Within r2SCAN, TmAu₃ (Pmmn) is found to have an a of 4.971 angstrom, a b-axis length of 6.073 angstrom and a lattice parameter c of 5.080 angstrom. In experiments on it, a = 5.068, b = 6.03, c = 4.93 Å (diffraction, on the paper's own axes).
UB₄ (P4/mbm) was studied in r2SCAN+rVV10, where its atomization energy per atom equals 6.80 eV/atom. As measured, it has a cohesive energy of 6.36 eV per atom (tetragonal, atomization energy from thermochemical data at 298 K).
Within PBE0, Tl₂CeP₂S₇ (P2₁/c) is found to have a Ce spin moment of 0.98 Bohr magnetons.
GdRu2 (P63/mmc) was studied in vdW-DF-cx, where its V/N equals 17.4 Å^3/atom.
C15 Laves phase CeIr₂ was studied in BLYP, where its a equals 7.766 angstrom. Measurements on CeIr2 (Fd-3m) find a = 7.571 Å (C15 Cu2Mg type).
Within AM05, Cd4As2I3 (Pa-3) is found to have a heat of formation of -0.32 eV/atom.
L12 Zr₃Al was studied in r2SCAN, where its elastic tensor component C33 equals 153 GPa, its elastic tensor component C44 equals 79.1 GPa and its elastic tensor component C66 equals 79.1 GPa.
lacunar spinel GaV₄S₈ (F4̄3m) was studied in revPBE, where its V spin moment equals 1.09 Bohr magnetons. As measured, GaV4S8 (R3m) has an ordered moment of 0.3 μB (for V, the larger of two sites' moments, at 1.5 K, by neutron diffraction, on a powder).
Within r2SCAN+U, Co2SiO4 (Pnma) is found to have a V/N of 10.6 Å^3/atom. Measurements on it find a volume of 10.56 Å³/atom (diffraction).
Within PBEsol, Nb₃Se₅Cl₇ (P2₁/m) is found to have a heat of formation of -1.06 eV/atom.
Within PBE, AlB2-type CrB₂ (P6/mmm) is found to have an elastic tensor component C33 of 442 GPa, an elastic tensor component C44 of 150 GPa and an elastic tensor component C66 of 236 GPa. Experiment gives it a C33 of 343.3 GPa (single crystal, 300 K, rectangular parallelepiped resonance), a C44 of 143.1 GPa (single crystal, 300 K, rectangular parallelepiped resonance) and a C66 of 233.2 GPa (single crystal, 300 K, rectangular parallelepiped resonance).
Within r2SCAN+rVV10, CrB-type ScSi (Cmcm) is found to have an a of 3.983 angstrom, a b-axis length of 9.873 angstrom and a lattice parameter c of 3.657 angstrom. Measurements on it find a = 3.988, b = 9.882, c = 3.659 Å (powder, experimental cell quoted from ICSD 42946, on the paper's own axes).
NaBH4 (P42/nmc) was studied in vdW-DF-cx, where its bulk modulus B equals 20 GPa. In experiments on NaBH4 (P42/nmc), the bulk modulus is 22.2 GPa (tetragonal).
rhombohedral TiF3 (R-3c) was studied in r2SCANh, where its a equals 5.350 angstrom and its lattice parameter c equals 13.794 angstrom. When TiF3 (R-3c) is measured, a = 5.434, c = 13.642 Å (diffraction).
Within LDA, zircon DyVO₄ is found to have an a of 7.033 angstrom and a lattice parameter c of 6.173 angstrom. As measured, it has a = 7.09, c = 6.27 Å (ZrSiO4 type).
Tl₆SeI₄ (P4/mnc) was studied in HSEsol, where its a equals 9.118 angstrom and its lattice parameter c equals 9.684 angstrom. Measurements on Tl6SeI4 (P4/mnc) find a = 9.178, c = 9.675 Å (diffraction).
Within PBEsol, rocksalt HfN is found to have an a of 4.504 angstrom. When it is measured, a = 4.525 Å.
1T-ZrS₂ was studied in LDA, where its highest phonon frequency as q → 0 including the nonanalytic term equals 347 cm-1.
Within r2SCAN, HfNiSn half-Heusler is found to have an atomization energy per atom of 5.44 eV/atom.
Within PBE+D3, rock-salt CoO (Fm-3m) (remark: D3 may have made this false; the mean of the levels into which its lower symmetry splits it; the same as its TO mode, since it is a metal in this method) is found to have a LO phonon frequency at Γ of 306 cm-1. When it is measured, the zone-centre LO phonon is 546 cm⁻¹.
Within B3LYP, Fe₂As (P4/nmm) is found to have a V/N of 15.2 Å^3/atom. In experiments on Fe2As (P4/nmm), the volume is 13.10 Å³/atom (diffraction).
Li2MoO3(TeO3) (P21/c) was studied in r2SCAN0, where its V/N equals 12.0 Å^3/atom. In experiments on Li2MoO3(TeO3) (P21/c), the volume is 12.17 Å³/atom (293 K, diffraction).
half-Heusler ErPdSb was studied in AM05, where its bulk modulus B equals 103 GPa.
Within r2SCAN, corrected for spin-orbit coupling, defect chalcopyrite CdIn₂Te₄ (I4̄) is found to have a heat of formation of -0.51 eV/atom.